PBEsol predicts that the (111) L12 FeNi$_3$ surface in Pm-3m (film thickness 6.0 Å) has a density of states within about 0.2 eV of the Fermi energy of 0.913 states/eV per atom, a spin polarization ratio near the Fermi energy of -65.82 % and a largest local magnetic moment (spin contribution) of 2.952 Bohr magnetons. PBE predicts that a neutral Mo-on-Fe antisite (10-fold site) in Mo3Fe3Al2C2 in P-4m2 (30-atom cell, from the pure elements) has an E$_{form}$ of 0.53 eV. PET-OMat-S+D3(BJ) (machine-learned potential) predicts that triclinic Sn$_3$Si$_2$C$_4$Ge in P1 has a polycrystalline shear modulus in the Voigt-Reuss-Hill approximation of 88.88 GPa, a Young's modulus (Voigt–Reuss–Hill average) of 217.1 GPa, a highest zone-center phonon frequency of the computed cell of 732.4 cm-1 and an energy relative to the composition-weighted average of Si$_5$C$_4$Ge and Sn$_5$C$_4$Ge in their I-4 forms of 26.31 meV/atom. SevenNet-l3i5+D3(BJ) (machine-learned potential) predicts that rhombohedral InZnScO$_4$ in R3m has a formation enthalpy of -2.23 eV per atom. PET-OMat-S (machine-learned potential) gives rhombohedral Pd$_4$Te$_3$S$_5$ in R3 a formation enthalpy of -0.19 eV per atom. PBE+D3(BJ) gives TaWS3Se in C2/m an average layer-to-layer distance of 6.101 angstrom. PBE predicts that a neutral interstitial B atom (B$_{\mathrm{i}}$) in tetragonal Cu$_2$YLaSb$_4$ in P4mm (periodic cell with 32 atoms) has a density of states within about 0.4 eV of the Fermi energy of 0.255 states/eV per atom. LDA predicts that TeSe in P2 has a calculated E$_{gap}$ (HOMO-LUMO) of 0.078 eV. PW91 predicts that the (10-11) epsilon-indium sulphide surface (film thickness 8.2 Å) has a CBM depth below vacuum of 5.33 eV. r2SCAN+SOC predicts that orthorhombic tungsten semicarbide in Pbcn has a density of states within about 0.4 eV of the Fermi energy of 0.449 states/eV per atom. r²SCAN predicts that the (11-20) surface of LiPd in P-6m2 (9.6 Å film) (remark: doubtful) has a density of states within about 0.2 eV of the Fermi energy of 0.350 states/eV per atom. PBEsol predicts that Ge substituting for Ga (site 2 of 2) in InGaAs2 in Cm (25% Ge) has an a of 13.80 angstrom, a lattice parameter b of 4.205 angstrom, a c lattice constant of 7.238 angstrom, an average nearest-neighbor distance at the 4-coordinate dopant site of 2.513 angstrom and a ΔV/V (per-atom volumes) of 1.565 %. PBEsol gives tetragonal ZnCdO$_2$ in P-4m2 (-2.4% biaxial strain in the (001) plane, indexed on the ordered cell) an a of 3.285 angstrom and a c lattice constant of 5.083 angstrom. r²SCAN predicts that the (11-20) trigonal Al$_2$InSb$_3$ surface in P3m1 (film thickness 4.4 Å) has a valence band maximum below the vacuum level of 5.27 eV. PBE gives a sheet of PbBr2 in R-3m (3 layers) a valence band maximum below the vacuum level of 7.06 eV. SevenNet-l3i5 (machine-learned potential) gives SOD-magnesia a V/N of 15.0 Å^3/atom. Measurements on MgO (Fm-3m) find a volume of 9.34 Å³/atom (296 K, diffraction).